rVV10 run on CB4Cl6O (R3m), under 1 GPa finished: mean atomic volume = 19.5 Å3/atom [observed: CB4Cl6O (R3m) at ambient pressure: volume = 22.69 Å³/atom (292 K, diffraction)]